First-principles data

Task: estimate the HSE06 hybrid DFT result for Cl8 H2 Nb1 Tl1 (P-1).
Answer: calculated bandgap energy 3.0 eV

Q: What does HSE06 hybrid DFT give for Ba1 F6 K4 (R-3c)?
A: The calculated bandgap energy is 7.5 eV.

In experiments on Cl1 O1 V1 (Pmmn), the optical gap is 2.1 eV (roughly, at an unstated temperature, by optical absorption, on thin flakes).
Task: estimate the GW (G₀W₀@r2SCAN) result for Cl1 O1 V1 (Pmmn).
Answer: calculated bandgap energy 2.2 eV

Task: estimate the r2SCAN meta-GGA result for Fe1 Hf1 Pt2 (P4/mmm).
Answer: calculated bandgap energy 0.0 eV

Q: What does r2SCAN meta-GGA give for Ca2LaSbO6 (R-3)?
A: The calculated bandgap energy is 4.6 eV.

Q: What does r2SCAN meta-GGA give for Rb2B10O14(OH)4·H2O (P-1)?
A: The calculated bandgap energy is 6.6 eV.

Q: What does GW (G₀W₀@r2SCAN) give for Ag2 Cd1 S3 Si1 Te1 (Cm)?
A: The calculated bandgap energy is 1.7 eV.

Task: estimate the HSE06 hybrid DFT result for CsLiNd2S4 (Cmcm) (remark: 4f levels left out).
Answer: calculated bandgap energy 2.7 eV